{"compound": "Mo3Pt", "space_group": "P2/m", "method": "HSE06", "volume [Å³ per atom]": 15.3, "experiment": "Mo3Pt (Pm-3n): volume = 15.50 Å³/atom (diffraction)"}
{"compound": "W3VC4", "space_group": "Amm2", "method": "PET-MAD-S 1.6 (machine-learned potential)", "volume [Å³ per atom]": 10.2}
{"compound": "YCl", "space_group": "R-3m", "method": "OFR2", "volume [Å³ per atom]": 27.6}
{"compound": "ordered KCl0.5Br0.5", "space_group": "P4/mmm", "method": "SCAN+rVV10", "volume [Å³ per atom]": 32.6}
{"compound": "Hf2AlC", "space_group": "R-3m", "method": "WC", "volume [Å³ per atom]": 16.3}
{"compound": "AlSiS", "space_group": "R-3m", "system": "under 4 GPa", "method": "rev-vdW-DF2", "volume [Å³ per atom]": 20.0}
{"compound": "BaSrGe2O6", "space_group": "Fm-3m", "method": "rigid-ion Morse (force field)", "volume [Å³ per atom]": 11.6}
{"compound": "ordered InP0.25Sb0.75", "space_group": "R3m", "system": "biaxially strained by -1.5% in the (0001) plane", "method": "PET-OMAD-S (machine-learned potential)", "volume [Å³ per atom]": 31.5}
{"compound": "SnGeSeTe", "space_group": "R3m", "system": "under 0.5 GPa", "method": "r2SCAN", "volume [Å³ per atom]": 27.8}
{"compound": "Ga5AlP2As4", "space_group": "R3", "method": "HSE06", "volume [Å³ per atom]": 22.1}
{"compound": "Sc3Zr2TiCo6", "space_group": "Cmmm", "method": "PBEsol", "volume [Å³ per atom]": 14.7}
{"compound": "BaBiO3", "space_group": "R3", "method": "r2SCAN+D4", "volume [Å³ per atom]": 18.0, "experiment": "BaBiO3 (C2/m): volume = 16.42 Å³/atom (diffraction)"}
{"compound": "HfAs2O6F2", "space_group": "P-3m1", "method": "SevenNet-0+D3(BJ) (machine-learned potential)", "volume [Å³ per atom]": 15.4}
{"compound": "Ba4Hf3O10", "space_group": "I4/mmm", "method": "vdW-DF2", "volume [Å³ per atom]": 16.4}
{"compound": "NaAgYInI6", "space_group": "R3", "method": "SCAN+rVV10", "volume [Å³ per atom]": 38.6}
{"compound": "VCrIr3Mn3", "space_group": "P-6m2", "system": "+2% uniaxial strain along [11-20]", "method": "r2SCAN-L", "volume [Å³ per atom]": 12.7}